Simulation summary

With RPA@r2SCAN, we obtain for W₂RuAg in P4/mmm an E_f of 0.47 eV atom⁻¹.
With r2SCAN+D4, we obtain for Ba₂Cd in I4/mmm (remark: doubtful: it includes the strain energy of another functional's geometry) an E_f of -0.24 eV atom⁻¹.
With DFT-r2SCAN, we obtain for Sc2C in Fd-3m an atomic volume of 17.8 Å3/atom.
Calculations on CaIrO3 in Cmcm with vdW-DF-cx yield a D(E) averaged from about 0.4 eV below to about 0.4 eV above EF of 0.517 states/eV per atom and a maximum site-projected spin moment of 0.273 μ_B.
Calculations on La₂FeRuGe₂ in P4̄m2 (1 + 1 superlattice) with DFT-r2SCAN yield an atomic volume of 21.5 Å3/atom.
Calculations on SnGeO₄ in I4̄m2 with DFT-HSE06 yield an E_f of -1.57 eV atom⁻¹.
Calculations on MgCd₂Al in Cmcm with PET-OMAD-S (machine-learned potential) yield a bulk modulus B0 of 55 GPa.
Calculations on Hf2HgN in P63/mmc with WC yield a D(E) averaged from about 0.4 eV below to about 0.4 eV above EF of 0.360 states/eV per atom.
Experiment gives TiB (Pnma) a volume of 10.67 Å³/atom (diffraction). With DFT-PBEsol, we obtain for TiB in Cmcm an atomic volume of 10.4 Å3/atom.
With DFT-HSE06, we obtain for USTe in P4/nmm a maximum site-projected spin moment of 2.050 μ_B.
Calculations on Y₃ZnN in P4/mmm with r2SCAN-L yield a D(E) averaged from about 0.4 eV below to about 0.4 eV above EF of 0.855 states/eV per atom.
With DFT-r2SCAN, we obtain for AgInSe2 in Pmn21 a D(E) averaged from about 0.4 eV below to about 0.4 eV above EF of 0.068 states/eV per atom.
With DFT (LDA), we obtain for a sheet of Ni3GaTe2 (two layers, turned 180°, Te over Ga) a D(E) averaged from about 0.2 eV below to about 0.2 eV above EF of 0.623 states/eV per atom and a bilayer binding energy of 0.349 J/m^2.
With DFT-PBEsol, we obtain for CsAlBiH in P3m1 a harmonic average of the effective mass of holes over crystal directions of 0.110 m₀, a G_VRH of 14.57 GPa, an aggregate Young's modulus Y (VRH) of 36.44 GPa, a second-order elastic constant C11 of 58.90 GPa, a second-order elastic constant C12 of 18.56 GPa and a second-order elastic constant C13 of 12.25 GPa.
Calculations on PbGe₃C in Imm2 with SevenNet-l3i5 (machine-learned potential) yield an atomic volume of 20.5 Å3/atom.
Calculations on Ti₂CoAl₂ in I4mm with optB88-vdW yield a calculated band gap of 0.00 eV.
Calculations on Sr₂MgZnN in P4/mmm with DFT-r2SCAN yield an atomic volume of 24.0 Å3/atom.
Calculations on Pd₂AlSn in P2₁/c (2 + 2 superlattice) with SOGGA11 yield a D(E) averaged from about 0.4 eV below to about 0.4 eV above EF of 0.279 states/eV per atom.
With BEEF-vdW, we obtain for Sc₄CoZnAlGa in R3̄m (2 + 2 superlattice) a net spin moment of 0.07 Bohr magnetons per atom.
With r2SCAN+rVV10, we obtain for HfTiCo₂B₆ in Amm2 (1 + 1 superlattice) an atomic volume of 8.6 Å3/atom.
Calculations on Fe₄Ti₂SiGe in P4/mmm (3 + 3 superlattice) with LC-ωPBE (remark: doubtful: differences from other cells or methods may come from unequal k-meshes, smearings or other settings) yield a calculated band gap of 6.36 eV.
With r2SCAN0, we obtain for IrGeP in Pmn2₁ an atomic volume of 15.6 Å3/atom.
Calculations on Yb2Eu2Bi2O in I4/mmm (1 + 1 superlattice) with DFT-PBEsol (remark: 4f moments left out) yield a net spin moment of 2.00 Bohr magnetons per atom.
Calculations on Cd₄Ag in I4/m with DFT (LDA) yield a calculated band gap of 0.00 eV.
Calculations on Li2Lu2Pd2SiGe in P3m1 (3 + 3 superlattice) with TPSS yield an electron band mass of 0.33 m₀.
Calculations on Hg₂ZnCdS₄ in Pm (2 + 2 superlattice) with Stillinger-Weber (force field) yield a G_VRH of 27.57 GPa, an aggregate Young's modulus Y (VRH) of 73.07 GPa, a Poisson's ratio (Hill) of 0.325, a polycrystalline longitudinal sound velocity of 4.138 km/s, a S-wave velocity of the polycrystalline material of 2.107 km/s and an elastic Debye temperature θD of 244.9 K.
Calculations on CuAuS2F2 in P2/c (2 + 2 superlattice) with r2SCAN+D3(BJ) yield a D(E) averaged from about 0.4 eV below to about 0.4 eV above EF of 0.344 states/eV per atom.
Experiment gives UBiTe (P4/nmm) a saturation moment per atom of 0.7333 μB (single crystal, along c, 2 K, VSM magnetisation against field). Calculations on UBiTe in P4/nmm with WC yield a net spin moment of 0.89 Bohr magnetons per atom.
Calculations on Zr₂Fe₃W in R3̄m with PET-OMat-S (machine-learned potential) yield an E_f of -0.19 eV atom⁻¹.
With mBEEF, we obtain for Mn₂Co₄SiGe in P4/mmm (1 + 1 superlattice) (remark: doubtful: it includes the strain energy of another functional's geometry) an E_f of -0.47 eV atom⁻¹.
With rSCAN, we obtain for Hf₃N in R3̄c a D(E) averaged from about 0.4 eV below to about 0.4 eV above EF of 0.602 states/eV per atom.
With SevenNet-0 (machine-learned potential), we obtain for CdZn₂Bi₂ in P3̄m1 an E_f of 0.09 eV atom⁻¹.